Computed values

Compound & Symmetry & System & measured & Theory & Remark & Result \\
\hline
AlGaO3 & R3c & - & - & r²SCAN & doubtful: it includes the strain energy of another functional's geometry & energy of formation -2.73 eV per atom \\
cubic dititanium carbide(0 0 1) & - & film thickness 8.6 Å & - & GGA-PBEsol & - & surface energy 2.15 J/m² \\
MgSc4CdAl2 & R-3m & Li substituting for Mg, 1 in 4 & - & LDA & - & substitution energy 0.21 eV \\
Zn2CdMg2Te5 & Imm2 & - & - & HSE06 & - & calculated band gap 2.23 eV \\
Al3Zr4 & Cmmm & - & - & GGA-PBE & - & density of states within about 0.4 eV of the Fermi level 0.596 states/eV per atom \\
Ga4AsSb3 & R3m & - & - & GGA-PBEsol & doubtful & density of states within about 0.4 eV of the Fermi level 0.050 states/eV per atom \\
Al4PBi2Sb & P3m1 & neutral P vacancy, 32-atom cell & - & SCAN & - & density of states within about 0.4 eV of the Fermi level 0.164 states/eV per atom \\
Cs3AlO3 & P21/c & - & - & MACE-MPA-0 (machine-learned potential) & doubtful: it relaxed to a cell whose proportions differ from the given one's by over 8% & energy of formation -2.00 eV per atom \\
Al2Ga2InAs5(11-20) & R3m & film thickness 6.1 Å & - & GGA-PBE & doubtful: it includes the strain energy of another functional's geometry & surface energy 0.59 J/m² \\
AlV3 & Pm-3n & Zn replacing Al, substituted fraction x = 1/8 & - & GGA-PBEsol & - & substitution energy 0.61 eV \\
Pt2MoW & Pmm2 & Au replacing Pt (site 1 of 2), Au doping level: 25% & - & rSCAN & - & density of states within about 0.4 eV of the Fermi level 0.606 states/eV per atom \\
Sn2TiS3Se3 & P3m1 & neutral antisite Se on the S sublattice (site 2 of 3), pure-element reservoirs, 36-atom supercell & - & GGA-PBEsol & doubtful: it includes the strain energy of another functional's geometry & defect formation energy 0.23 eV \\
CaSr & P4/mmm & - & - & GGA-PBE & - & energy of mixing from Ca and Sr in the Fm-3m structure 17.25 meV/atom \\
PdPtSi & F-43m & Ag replacing Pd, substituted fraction x = 1/8 & - & r²SCAN & - & lattice constant a 5.711 Å; mean distance from the doped site to its 4 nearest neighbours 2.530 Å; change in volume per atom 0.999 % \\
Ge2N2O & Cmc2_1 & - & volume = 13.68 Å³/atom (diffraction) & GGA-PBEsol & - & volume 13.9 Å³ per atom \\
Mo3NbHf2N6 & P-62m & - & - & revPBE & - & density of states within about 0.4 eV of the Fermi level 0.292 states/eV per atom \\
CoAg & P-6m2 & - & - & GGA-PBE & - & lattice constant a 2.714 Å; lattice constant c 4.585 Å; density 9.468 g/cm³; mean distance to the nearest neighbour 2.714 Å; shortest distance between two atoms 2.714 Å \\
vanadium(IV) oxide (VO2) & - & (100) slab, thickness ~11 Å, Se replacing the outermost O atoms & - & vdW-DF2 & - & net moment 0.35 μB per atom \\
Mo3TiS8 & P-6m2 & - & - & r2SCAN+rVV10 & - & energy of formation -1.14 eV per atom \\
rubidium bromide (RbBr) & Immm & Sr replacing Rb, 6.25% Sr doping, +3% biaxial strain in the (110) plane & - & GGA-PBE & - & lattice constant a 4.862 Å; lattice constant b 5.112 Å; lattice constant c 7.229 Å; mean distance from the doped site to its 6 nearest neighbours 3.153 Å; change in volume per atom 0.226 % \\
GeSiO4 & C222_1 & N replacing O (site 2 of 2), substituted fraction x = 1/16 & - & GGA-PBE & - & lattice constant a 7.239 Å; lattice constant b 7.207 Å; lattice constant c 7.083 Å; mean distance from the doped site to its 2 nearest neighbours 1.780 Å; change in volume per atom 0.600 % \\
MoWSTe3 & C2/m & - & - & rVV10 & - & lattice constant a 28.10 Å; lattice constant b 3.513 Å; lattice constant c 6.047 Å; density 7.802 g/cm³; mean distance to the nearest neighbour 2.602 Å; β of the conventional cell 97.87 ° \\
AlPS2Se2 & P-4 & neutral P vacancy defect, 24-atom supercell & - & r2SCAN+rVV10 & - & largest spin moment on one atom 0.134 μB \\
Pt2SSe2Te & Cm & - & - & GGA-PBEsol & - & energy of formation -0.39 eV per atom \\
2H-MoTe2 & P63/mmc & sheet, 2 layers & - & rev-vdW-DF2 & - & mean electron mass 0.55 electron masses \\
Nb2TaCN2 & Imm2 & - & - & LDA & - & density of states within about 0.2 eV of the Fermi level 0.368 states/eV per atom \\
Nb4Ta2C3 & Cm & Sn replacing Ta (site 2 of 2), substituted fraction x = 1/6 & - & LDA & - & substitution energy 2.67 eV \\
GaRu2P & P2_1 & - & - & GGA-PBEsol & - & lattice constant a 4.715 Å; lattice constant b 4.766 Å; lattice constant c 4.804 Å; density 9.343 g/cm³; mean distance to the nearest neighbour 2.340 Å; β of the conventional cell 94.37 ° \\
Al8GaInAs10 & P1 & neutral Al vacancy defect (site 3 of 8), pure-element reservoirs, 40-atom supercell & - & GGA-PBE & - & defect formation energy 3.88 eV \\
CoNiSi4 & P4/nmm & - & - & PET-OMat-S (machine-learned potential) & - & volume 13.0 Å³ per atom \\
titanium(II) selenide (TiSe) & Pnma & (1 0 0) surface, film thickness 6.4 Å & - & GGA-PBE & doubtful: it includes the strain energy of another functional's geometry & surface energy 1.14 J/m² \\
GeSi5C6 & P3m1 & neutral interstitial Cu atom, pure-element reservoirs, 48-atom supercell & - & r²SCAN & - & defect formation energy 6.09 eV \\